YAG (YAG) by DFT (PBEsol) -> formation energy per atom -3.3 eV per atom; vs measured: formation enthalpy -7177 kJ/mol, or -3.719 eV/atom (298 K, calorimetry)
paraelectric SbSI (Pnma) by HSE06+D3 -> bulk modulus 26 GPa
YCu2 (Imma), on the r2SCAN structure by RPA -> formation energy per atom -0.2 eV per atom
CdTmCsTe3 (Cmcm) by DFT (PBEsol) -> a 4.415 Å, lattice constant b 16.795 Å, unit-cell parameter c 11.551 Å; vs measured: a = 4.457, b = 16.824, c = 11.696 Å (293 K, diffraction, on the paper's own axes)
beta-lithium gallate by HSEsol -> elastic stiffness coefficient c33 164 GPa, elastic stiffness coefficient c44 54.8 GPa, elastic stiffness coefficient c66 55.1 GPa
rock-salt calcium telluride (Fm-3m) by r2SCAN, corrected for spin-orbit coupling -> formation energy per atom -1.9 eV per atom; vs measured: formation enthalpy -65 kcal/mol (NaCl type, 298 K)
wadeite-type potassium tetrasilicate by vdW-DF3-opt2 -> atomic volume 12 A^3/atom; vs measured: volume 12.00 Å³/atom (diffraction)
lanthanum copper oxytelluride (P4/nmm) by rev-vdW-DF2 -> a 4.171 Å, unit-cell parameter c 9.286 Å; vs measured: a = 4.181, c = 9.344 Å
cesium iodate (R3m) by DFT (PBEsol) -> formation energy per atom -1.0 eV per atom; vs measured: CsIO3 (phase not stated): formation enthalpy -526.3 kJ/mol (298 K)
C15 Pt2La (Fd-3m) by r2SCAN meta-GGA -> formation energy per atom -1.2 eV per atom
cubic Laves phase Al2Gd by revPBE -> elastic stiffness coefficient c33 156 GPa, elastic stiffness coefficient c44 55.9 GPa, elastic stiffness coefficient c66 55.9 GPa; vs measured: C44 64.61 GPa (4 K, measured elastic constants)
aluminum tungstate (Pbcn) by HSE06 hybrid DFT -> bulk modulus 68 GPa
KTP-type rubidium titanyl phosphate by PBE0 -> theoretical smallest valence-to-conduction band separation at the same k-point 5.69 eV; vs measured: optical gap 3.35 eV (along b, polarized transmission)
ZnNa2Ge2S6 (Cc), structure from r2SCAN relaxation by DD-r2SCANH with spin-orbit coupling -> theoretical smallest valence-to-conduction band separation at the same k-point 4.30 eV; vs measured: band gap 3.25 eV
bismuth tungstate (Pca21) by AM05 -> a 5.486 Å, lattice constant b 16.656 Å, unit-cell parameter c 5.513 Å; vs measured: a = 5.42 Å (russellite, on the paper's own axes)
trimanganese silicide (Fm-3m) by BLYP -> a 5.719 Å; vs measured: a = 5.72 Å (D0_3)